| Crystal | Space group | Case | Functional | Remark | Result | experimental value |
|---|---|---|---|---|---|---|
| defect chalcopyrite ZnGa2Te4 | I-4, tetragonal | - | PBE | - | calculated smallest direct gap 1.012 eV | band gap 1.35 eV (defect chalcopyrite, 298 K, structure assignment uncertain) |
| chalcopyrite MgSiN2 | - | - | HSE06@PBE | - | calculated band gap 4.78 eV | MgSiN2 (wurtzite-type superstructure, orthorhombic, Pna21): band gap 5.6 eV (powder, X-ray absorption and emission spectroscopy) |
| BeZnS2 | P3m1, trigonal | - | PBE | doubtful | electron effective mass 0.25 m_e | - |
| face-centered cubic Co | - | - | PBEsol | - | magnetic moment 1.58 μB/atom | saturation moment per atom 1.7 μB (fcc, bulk phase value) |
| HfTiNb2N4 | P2/m, monoclinic | +1.5% biaxial strain in the (001) plane | PBE | - | volume 10.9 Å³/atom | - |
| B3NPAs | P3m1 | - | PBEsol | - | volume 10.4 Å³/atom | - |
| Tl2Te5 | I4/m | +0.8% biaxial strain in the (110) plane | r2SCAN+D3(BJ) | doubtful: so small a gap may close between the k-points | calculated band gap 0.10 eV | - |
| Cd4Se2STe | Pmm2, orthorhombic | +3% uniaxial strain along [100] | r2SCAN+D3(BJ) | - | electron effective mass 0.10 m_e | - |
| rhombohedral Bi2Se3 | - | - | MACE-MPA-0+D3(BJ) (machine-learned potential) | - | formation energy -0.45 eV/atom | formation enthalpy -33.5 kcal/mol (298 K, high-temperature calorimetry) |
| Ga2PAs | R3m, rhombohedral | R3m order with 12% unlike pairs | PET-MAD-S 1.6 (machine-learned potential) | - | volume 21.5 Å³/atom | - |
| B2 MgAu | Pm-3m, cubic | - | PET-MAD-S 1.6 (machine-learned potential) | - | volume 17.6 Å³/atom | volume 17.48 Å³/atom (diffraction) |
| ZrSi5C6 | P3m1 | - | GFN1-xTB (tight binding) | - | hole mass (harmonic mean over directions) 1.254 m_e; elastic constant C11 347.5 GPa; elastic constant C12 111.0 GPa; elastic constant C13 81.37 GPa; elastic constant C33 345.5 GPa | - |